Formula & Space group & Theory & Remark & ΔE$_f$ [eV atom⁻¹] & expt. \\
\hline
In3N2As & P63mc & LDA & - & -0.01 & - \\
hexagonal CsBeAs & P6$_3$/mmc & r²SCAN & - & -0.46 & - \\
trigonal MgLaPt$_2$P$_2$ & P$\bar{3}$m1 & vdW-DF-C09 & - & -1.03 & - \\
BiGaSeTe2 & R-3m & r2SCAN+rVV10 & - & -0.29 & - \\
tetragonal K$_2$TeBr$_4$I$_2$ & I4/mmm & PBEsol & - & -1.08 & - \\
rhombohedral Hf$_3$TaTi$_6$Ir$_2$ & R3m & MACE-MPA-0 (machine-learned potential) & - & -0.38 & - \\
hexagonal SrAuAs & P6$_3$/mmc & PBEsol & - & -0.93 & - \\
B20 RhGe & P213 & HSE06 & - & -0.71 & RhGe (Pnma): formation enthalpy = -113.8 kJ/mol (direct synthesis calorimetry) \\
monoclinic Pb$_2$Sn$_2$S$_3$Se & Cm & r²SCAN & - & -0.54 & - \\
WRuIr2 & P4/mmm & LDA & - & -0.28 & - \\
orthorhombic YInS$_3$ & Pnma & PET-OMat-S (machine-learned potential) & - & -1.27 & - \\
orthorhombic KO$_2$Cl & Cmcm & r2SCAN+D4 & - & -0.81 & - \\
Pt3Ge2 & P-3m1 & PBEsol & - & -0.33 & - \\
trigonal In$_2$GaNAs$_2$ & P3m1 & r2SCAN+SOC & - & -0.18 & - \\
trigonal CoNi$_3$Mn$_2$ & P3m1 & r²SCAN & - & 0.09 & - \\
trigonal TaPtS$_3$Se & P3m1 & revTPSS & doubtful: it includes the strain energy of another functional's geometry & -0.33 & - \\